{"compound": "AlInScN3", "space_group": "P3m1, no. 156", "system": "-2.25% isotropic strain within the (10-10) plane", "method": "DFT (LDA)", "average electron effective mass [m_0]": 0.52}
{"compound": "diindium trioxide (In2O3)", "space_group": "Pnma, no. 62", "method": "DFT (PBE)", "remark": "doubtful: it includes the strain energy of another functional's geometry", "relative energy vs. the R-3c polymorph [meV atom⁻¹]": 203.1}
{"compound": "Mg4As2O9", "space_group": "P-3, no. 147", "system": "at 6 GPa", "method": "SevenNet-0 (machine-learned potential)", "volume [A^3/atom]": 9.8}
{"compound": "GeSb2Se4", "space_group": "R-3m, no. 166", "system": "-1.5% isotropic strain within the (0001) plane", "method": "DFT (PBEsol)", "energy relative to the unstrained structure [meV atom⁻¹]": 0.566, "half-trace of the in-plane stress tensor (compression negative) [GPa]": -0.375}
{"compound": "GeSn2N4", "space_group": "P21/m, no. 11", "method": "DFT (PBEsol)", "unit-cell edge length a [Å]": 8.518, "unit-cell edge length b [Å]": 3.308, "lattice parameter c [Å]": 8.606, "ρ [g cm⁻³]": 5.733, "mean nearest-neighbour (NN) spacing [Å]": 1.922, "interaxial angle β in the conventional cell [°]": 119.0}
{"compound": "MoZrS5", "space_group": "Pm, no. 6", "system": "at 6 GPa", "method": "DFT (PBE)", "volume [A^3/atom]": 20.9}
{"compound": "Hf2ZrMoO8", "space_group": "P2", "method": "PET-OMat-S (machine-learned potential)", "Hill shear modulus [GPa]": 40.61, "Young's modulus (Voigt–Reuss–Hill average) [GPa]": 112.7, "Poisson's ratio (Voigt–Reuss–Hill average)": 0.387, "speed of sound (longitudinal, polycrystalline) [km s⁻¹]": 5.782, "transverse sound velocity v_t of the polycrystalline aggregate [km s⁻¹]": 2.482, "Debye temperature from elastic wave velocities [K]": 345.6}
{"compound": "Nb2Zr3HfN6", "space_group": "P3m1, no. 156", "method": "PET-OMat-S (machine-learned potential)", "remark": "without LO-TO splitting", "top zone-centre optical mode [1/cm]": 523}
{"compound": "MnZnTe2", "space_group": "Pmmm, no. 47", "system": "+2.25% biaxial strain parallel to (010), zero out-of-plane strain", "method": "optB88-vdW", "electronic DOS in a window of about ±0.4 eV centered on the Fermi energy [states/eV per atom]": 0.251, "maximum atom-resolved spin moment [μ_B]": 4.206, "energy relative to the unstrained structure [meV atom⁻¹]": 9.863, "half-trace of the in-plane stress tensor (compression negative) [GPa]": 2.808}
{"compound": "AuSbV2O7", "space_group": "C2", "system": "-1.5% biaxial strain in the (001) plane", "method": "LDA+U", "remark": "doubtful", "hole effective mass (harmonic mean over directions) [m_0]": 1.661}
{"compound": "orthorhombic caustic soda", "method": "DFT (PBE)", "remark": "without LO-TO splitting", "top zone-centre optical mode [1/cm]": 3701}
{"compound": "Heusler InCu2Y", "method": "DFT (PBEsol)", "elastic stiffness constant C44 [GPa]": 50.62, "Poisson's ratio (Voigt–Reuss–Hill average)": 0.308, "speed of sound (longitudinal, polycrystalline) [km s⁻¹]": 4.446, "transverse sound velocity v_t of the polycrystalline aggregate [km s⁻¹]": 2.339, "Debye temperature from elastic wave velocities [K]": 300.1}
{"compound": "PbGeI6", "space_group": "P312, no. 149", "method": "revPBE", "electronic DOS in a window of about ±0.2 eV centered on the Fermi energy [states/eV per atom]": 0.799}
{"compound": "Nb3HfO8", "space_group": "R-3m, no. 166", "method": "PW91", "electronic DOS in a window of about ±0.4 eV centered on the Fermi energy [states/eV per atom]": 0.567}
{"compound": "ε-ZrH2", "space_group": "I4/mmm", "method": "DFT (PBE)", "volume [A^3/atom]": 9.3, "expt.": "volume = 9.13 Å³/atom (diffraction)"}
{"compound": "HfZrN2F2", "space_group": "P-4m2", "method": "revPBE", "E_form [eV per atom]": -2.41}
{"compound": "CPH6F", "system": "2D slab", "method": "HSEsol", "remark": "doubtful", "electron affinity [eV]": 2.04}
{"compound": "ZrRu2N3", "space_group": "P-3m1, no. 164", "method": "DFT (PBE)", "E_form [eV per atom]": 0.11}
{"compound": "Hf2CaSrO6", "space_group": "I-42m, no. 121", "system": "-3.6% isotropic strain within the (001) plane", "method": "DFT (PBEsol)", "average electron effective mass [m_0]": 1.04}
{"compound": "BiCuCl4", "space_group": "C2/m, no. 12", "method": "DFT (LDA)", "average electron effective mass [m_0]": 0.64}
{"compound": "Si3GeO8", "space_group": "R-3, no. 148", "method": "rigid-ion Morse (force field)", "volume [A^3/atom]": 8.2}
{"compound": "Zr3HfS2Se6", "space_group": "Pm, no. 6", "method": "HSE06@PBE", "computed bandgap [eV]": 1.00}
{"compound": "diiridium phosphide (Ir2P)", "space_group": "Fm-3m, no. 225", "method": "DFT (r2SCAN)", "electronic DOS in a window of about ±0.2 eV centered on the Fermi energy [states/eV per atom]": 0.270, "average Fermi velocity [10⁵ m/s]": 10.94, "Hill shear modulus [GPa]": 103.9, "Young's modulus (Voigt–Reuss–Hill average) [GPa]": 279.7, "elastic stiffness constant C11 [GPa]": 637.3, "elastic stiffness constant C12 [GPa]": 136.1}
{"compound": "AlInO3", "space_group": "C2/m, no. 12", "method": "DFT (r2SCAN)", "remark": "doubtful", "hole effective mass (harmonic mean over directions) [m_0]": 1.031}